We ran PBE+D3(BJ) on TaMo2ReS8 (P3m1) and found that its net moment is 0.04 μB per atom.
We ran PBEsol+D3(BJ) on ordered In$_{0.5}$Ga$_{0.5}$N (P3m1) (uniaxial strain ε = -1% along [11$\bar{2}$0]) and found that its calculated band gap is 0.30 eV. When In0.5Ga0.5N (alloy, wurtzite, P63mc) is measured, the band gap is 1.75 eV (film, 295 K, optical absorption).
We ran PET-OMat-S (machine-learned potential) on In$_2$CeAs$_2$ (P$\bar{3}$m1) (remark: without LO-TO splitting) and found that its top optical phonon is 153 cm⁻¹.
We ran PBEsol on In2B2N3As (Cm) (at 5 GPa) and found that its calculated band gap is 0.00 eV.
We ran MACE-MPA-0 (machine-learned potential) on Ag$_4$Sn (Ccce) and found that its lowest optical phonon at the zone centre (negative if imaginary) is -49.91 cm⁻¹.
We ran PBEsol on SnSiO4 (I41md) (-2.4% biaxial strain in the (001) plane) and found that its mean electron mass is 0.28 electron masses.
We ran GFN1-xTB (tight binding) on ordered Sn$_{0.25}$Si$_{0.25}$Ge$_{0.5}$ (P3m1) (uniaxial strain ε = +3% along [11$\bar{2}$0]) and found that its energy relative to the unstrained cell is 3.965 meV/atom and its uniaxial stress, positive in tension is 1.621 GPa.
When Sn2CS2 (I4/mmm) is calculated with PBE+D3(BJ), the energy of formation is 0.39 eV per atom.